Simulation summary

With vdW-DF2, we obtain for A15 trivanadium silicide (Pm-3n) (+0.75% uniaxial strain parallel to [111]) a mean atomic volume of 13.6 Å^3/atom. Experimentally, unstrained V3Si (Pm-3n) has a volume of 13.03 Å³/atom (diffraction).